First-principles data

[PET-OMAD-S (machine-learned potential)] cubic MgTi₂Ir in Fm3̄m, #225: VRH shear modulus G = 33.32 GPa, polycrystalline Young's modulus (Hill) = 93.06 GPa, C11 = 174.2 GPa, C12 = 137.3 GPa, C44 = 49.49 GPa, Poisson's ratio (Hill) = 0.396
[mTASK] 10H-carborundum in P3m1, #156, [0001] axis strained uniaxially by +1%: theoretical smallest valence-to-conduction band gap at the same k-point = 3.980 eV [experiment: unstrained SiC (3C, F-43m): smallest direct gap = 6.0 eV (298 K)]
[PET-OMat-S (machine-learned potential)] monoclinic K₃MgZnBiO₆ in C2, #5: K0 = 81 GPa
[evGW0@r2SCAN] tetragonal ScAlN₂ in P4̄m2, #115, +2% biaxial (001) strain at constant perpendicular cell length: theoretical smallest valence-to-conduction band gap at the same k-point = 4.524 eV
[r²SCAN] SrPdRuGe2 in I-4m2: ρph(300 K) in the ab plane = 21.91 μΩ·cm, phonon resistivity ρph parallel to c at T = 300 K = 13.48 μΩ·cm, e-ph coupling constant = 0.224, electron mean free path at 300 K = 12.02 nm
[r²SCAN] cubic Mg₂SiO₄ (dimagnesium silicate) in Fd3̄m, #227 (remark: without LO-TO splitting): highest Γ-point phonon frequency = 833 1/cm [experiment: highest zone-centre phonon = 834 cm⁻¹ (Raman)]
[PBEsol] tetragonal ZnSe (zinc monoselenide) in P4₂/mnm, #136: formation energy = -0.62 eV per atom [experiment: ZnSe (F-43m): formation enthalpy = -38 kcal/mol (298 K)]
[r²SCAN] LiNbO3-type zinc metagermanate in R3c, #161, [112̄0] axis strained uniaxially by +1%: lattice parameter along the a axis = 5.016 angstrom, c lattice constant = 13.02 angstrom, theoretical density = 6.489 g/cm³, average distance from each atom to its closest neighbor = 1.894 angstrom, smallest first-neighbour distance of germanium = 1.871 angstrom, first-shell Ge bond distance (max.) = 1.963 angstrom
[r²SCAN] monoclinic Sc₂CoRu₂Ir in C2/m, #12: theoretical density = 9.602 g/cm³, average distance from each atom to its closest neighbor = 2.631 angstrom, lattice parameter along the a axis = 8.696 angstrom, lattice constant b = 4.998 angstrom, c lattice constant = 5.038 angstrom, cell angle beta (conventional cell) = 120.9 degrees
[r2SCAN+rVV10] trigonal NiAl₂ in P3̄m1, #164: formation energy = -0.30 eV per atom
[PBEsol] rhombohedral Ga₄AlP₂As₃ in R3m, #160, +1.5% (0001) biaxial strain: E(ε) − E(0) = 5.109 meV/atom, mean in-plane normal stress in the tension-positive convention = 2.458 GPa
[r2SCANh] ScAuGe in F-43m, +0.8% uniaxial strain along [111]: theoretical smallest valence-to-conduction band gap at the same k-point = 1.294 eV